First-principles data

C18H12N2O2 (P-1)
functional: HISS
calculated minimum direct band gap: 2.000 eV
hole effective mass (harmonic mean over directions): 2.996 m_e
measured: C18H12N2O2 (P-1): optical gap 2.1 eV (film, UV-Vis absorption onset)

KTlIn2ICl3 (Pm)
functional: HSE
calculated minimum direct band gap: 2.817 eV

Li4CrFe3O8 (P2/m), -0.8% biaxial strain in the (001) plane
functional: rigid-ion Morse (force field)
E(ε) − E(0): 1.411 meV per atom
mean biaxial stress (tension positive): -3.320 GPa

Nb2MnIr2NiAl2 (P-4m2, #115)
functional: GGA-PBEsol
remark: without LO-TO splitting
highest Γ-point phonon frequency: 346 cm-1

Fe10CoNi (P-1, #2)
functional: HISS
mean density of states in a window of roughly ±0.4 eV centred on EF: 0.282 states/eV per atom
spin polarization P close to the Fermi level: -31.93 %
largest single-site spin moment (m_max): 3.115 μB

C30H16N9 (P-1)
functional: BEEF-vdW
net magnetization: 0.0 μ_B/atom

BaNiO3 (P6_3mc, #186)
functional: PET-MAD-S 1.6 (machine-learned potential)
remark: doubtful
mean atomic volume: 13 Å³ per atom
measured: volume 13.20 Å³/atom (diffraction)

In3GaN2Sb2 (Pm, #6)
functional: MACE-MPA-0 (machine-learned potential)
formation enthalpy: 0.0 eV/atom

Mg3Be2Se3Te2 (R3m, #160), at a pressure of 4 GPa
functional: MS-PBEl
mean density of states in a window of roughly ±0.2 eV centred on EF: 0.057 states/eV per atom

ZrSiC2 (P3m1, #156), (0001)-plane biaxial strain: -0.75%
functional: r²SCAN
conduction-band effective mass: 0.32 m_e

Zr3Au2In (P4/mmm, #123)
functional: PET-MAD-S 1.6 (machine-learned potential)
c44: 57.68 GPa
Hill-averaged Poisson ratio: 0.359
longitudinal sound speed in the polycrystalline material: 3.698 km/s
polycrystalline transverse sound velocity: 1.734 km/s
Debye temperature (elastic): 212.9 K

NbF4 (I4/mmm, #139)
functional: r²SCAN+D3(BJ)
remark: doubtful: the average over energy may be far from the value at the Fermi level itself, and can even change the other way
mean density of states in a window of roughly ±0.2 eV centred on EF: 0.422 states/eV per atom

Mg3Sc2Co2 (C2/m, #12), uniaxial strain ε = -1.6% along [001]
functional: r²SCAN
mean density of states in a window of roughly ±0.2 eV centred on EF: 0.584 states/eV per atom
E(ε) − E(0): 0.803 meV per atom
uniaxial stress (tension positive): -0.881 GPa

CSi5 (C222, #21)
functional: MS0
formation enthalpy: 0.2 eV/atom

Hf2TiRu (P4/mmm, #123), (001)-plane biaxial strain: +0.75%
functional: TPSS
mean density of states in a window of roughly ±0.2 eV centred on EF: 1.326 states/eV per atom
average vF: 2.901 10⁵ m/s
E(ε) − E(0): 1.093 meV per atom
mean biaxial stress (tension positive): 1.649 GPa

NaCuMnTeSe (P3m1, #156)
functional: GGA-PBEsol
net magnetization: 1.0 μ_B/atom